First-principles data

Crystal  Symmetry  System  measured  Functional  Remark  Result
Ba2F4O3W  Cc, No. 9  H on the F site (site 3 of 4), 1/16 substitution  -  HSE06  -  lattice constant a 11.55 Å; lattice constant b 9.479 Å; lattice constant c 7.191 Å; mean distance from the doped site to its 8 nearest neighbours 2.862 Å; change in volume per atom 0.119 %
Al2Ga3InSb6  C2, No. 5  neutral Ga monovacancy (site 2 of 3), vs. pure elements, 36 atoms/cell  -  r2SCAN  -  defect formation energy 2.6 eV
Co3NiSi2  Pmn21  Pd substituting for Co (site 2 of 3), 1 in 12  -  HSE06  doubtful: it includes the strain energy of another functional's geometry  substitution energy -0.3 eV
IrMo4RuW2  Pmmm, No. 47  -  -  LDA  -  volume 15 Å³ per atom
palmierite-type strontium orthovanadate  -  -  band gap 3.75 eV (powder, UV-vis diffuse reflectance)  MS1  -  calculated widest gap near the Fermi level 4.152 eV; calculated gap between filled and empty levels 4.152 eV
(10-10) delafossite O2PdRh surface  -  5.2 Å thick film  -  HSE06  doubtful: it includes the strain energy of another functional's geometry  surface energy 2.0 J/m²
AlCoTi  I4mm, No. 107  -  -  HISS  -  density of states within about 0.4 eV of the Fermi level 0.553 states/eV per atom
CuTi2W  P4/mmm, No. 123  -  -  PBEsol  -  density of states within about 0.4 eV of the Fermi level 0.978 states/eV per atom